Formula & Space group & System & Functional & Remark & Result & experimental value \\
\hline
Ta$_{2}$NbV$_{3}$Mn$_{6}$ & Cmmm, #65 & +2% biaxial strain in the (010) plane & PET-OMat-S (machine-learned potential) & - & average volume per atom 13 Å3/atom & - \\
Ge$_{2}$Sn$_{2}$SSe$_{3}$ & Pmm2, #25 & - & MACE-MPA-0 (machine-learned potential) & - & ΔE$_{f}$ -0.3 eV per atom & - \\
SnPbCd2SeTe3 & Pm & - & PBEsol & - & average volume per atom 33 Å3/atom & - \\
LiZrIrNi & F$\bar{4}$3m, #216 & - & RPA@r²SCAN & - & ΔE$_{f}$ -0.4 eV per atom & - \\
IrAlCu$_{6}$ & P4/mmm, #123 & - & PET-MAD-S 1.6 (machine-learned potential) & without LO-TO splitting & highest Γ-point phonon frequency 291 cm^-1 & - \\
rock-salt NbC & Fm-3m & +2% biaxial strain in the (110) plane & r²SCAN+D3(BJ) & - & DOS near E$_{F}$ (about ±0.2 eV) 0.361 states/eV per atom; ⟨v$_{F}$⟩ 8.210 10⁵ m/s; isotropically averaged Drude plasma energy 7.545 eV; direction-averaged ρλ 7.255 10⁻¹⁶ Ω m²; average in-plane stress (σ$_{xx}$ + σ$_{yy}$)/2 (tensile > 0) 12.01 GPa & - \\
AlB4N5 & I-4 & +4.5% biaxial strain in the (001) plane & HSE06+BSE & - & lowest direct exciton binding energy 0.299 eV; BSE refractive index at 589 nm 2.161 & - \\
RuPt & P4/mmm, #123 & +5.4% shear strain between [100] and [001] & PBEsol+DMFT & - & calculated bandgap 0.0 eV & - \\
Li$_{2}$OsCl$_{6}$ & R$\bar{3}$, #148 & - & rVV10 & without LO-TO splitting & highest Γ-point phonon frequency 326 cm^-1 & - \\
ZrTe2 & R-3m & -0.5% biaxial strain in the (0001) plane & LDA & - & average volume per atom 30 Å3/atom & - \\
WSi & P4/nmm, #129 & - & PBEsol & - & average volume per atom 14 Å3/atom & - \\
Zr$_{2}$PdSi$_{2}$ & Immm, #71 & - & HSE06 & - & DOS near E$_{F}$ (about ±0.2 eV) 0.441 states/eV per atom & - \\
CoCuAu$_{8}$ & Cmmm, #65 & - & SOGGA & not the ground state & calculated bandgap 0.0 eV & - \\
Nb$_{3}$SeS$_{8}$ & C2/m, #12 & - & r²SCAN+D3(BJ) & - & ΔE$_{f}$ -0.8 eV per atom & - \\
CuPt-ordered GaAlAs2 & R3m & -1.5% biaxial strain in the (0001) plane & GW (G0W0@HSE06) & - & calculated minimum direct energy gap 2.325 eV & - \\
Ag$_{8}$CuNi & Cmmm, #65 & +1.5% biaxial strain in the (001) plane & PET-OMAD-S (machine-learned potential) & - & lowest optical phonon frequency at Γ (imaginary shown as negative) 64.37 cm^-1 & - \\
ordered Mg$_{0.5}$Zn$_{0.5}$O & P$\bar{3}$m1, #164 & at 10 GPa & vdW-DF-cx & - & average volume per atom 9 Å3/atom & - \\
HfSi$_{2}$C$_{3}$ & Pmm2, #25 & - & PBEsol & - & θ$_{D}$^el 483.8 K & - \\
BaTiMnAs2O & Pmmm & - & r2SCAN & - & average volume per atom 20 Å3/atom & - \\
In6SeS3 & Pm & - & r2SCAN & - & mean nearest-neighbour (NN) distance of selenium for a coordination number of 6 2.970 Å; mean nearest-neighbour (NN) distance of sulfur for a coordination number of 6 2.902 Å & - \\
TaMo$_{5}$ & P2/m, #10 & - & PBEsol & doubtful: it relaxed to a cell whose proportions differ from the given one's by over 8% & average volume per atom 16 Å3/atom & - \\
Ti$_{6}$LiZn$_{2}$Sn$_{3}$ & C2/m, #12 & - & PBEsol & - & calculated bandgap 0.0 eV & - \\
HfSi2GeO8 & Cmm2 & - & PBEsol & - & average volume per atom 9 Å3/atom & - \\
Au$_{2}$AgZn$_{4}$ & R$\bar{3}$m, #166 & on the lattice of Au2CuZn4 & r2SCAN & - & electrical resistivity at 300 K 8 uOhm cm & - \\
AgAlSiO$_{4}$ & I$\bar{4}$, #82 & - & HSE06 & - & calculated bandgap 4.1 eV & - \\
ScKF$_{4}$ & P4/mmm, #123 & - & PBEsol & - & average volume per atom 13 Å3/atom & ScKF4 (C2/m): volume = 16.71 Å³/atom (293 K, diffraction) \\
MgPtCuGa & F-43m & - & MS2 & - & DOS near E$_{F}$ (about ±0.2 eV) 0.297 states/eV per atom; ⟨v$_{F}$⟩ 10.78 10⁵ m/s & - \\
CrAs2 & C2/m & +1.5% uniaxial strain along [001] & OFR2 & - & DOS near E$_{F}$ (about ±0.2 eV) 0.390 states/eV per atom; elastic strain energy 2.057 meV per atom; applied uniaxial stress (σ > 0 for tension) 3.256 GPa & - \\
CaMgSi & Pnma, #62 & - & HSE06 & - & calculated minimum direct energy gap 0.356 eV & band gap = 0.26 eV (photoemission) \\
YRuIr & Imma, #74 & - & r2SCAN & - & lowest optical phonon frequency at Γ (imaginary shown as negative) 63.34 cm^-1 & - \\
Ru & - & - & PBEsol & - & DOS near E$_{F}$ (about ±0.2 eV) 0.783 states/eV per atom; ⟨v$_{F}$⟩ 6.644 10⁵ m/s & - \\
Al$_{2}$BiSbTe$_{4}$ & P2/m, #10 & - & LDA & - & ΔE$_{f}$ -0.1 eV per atom & - \\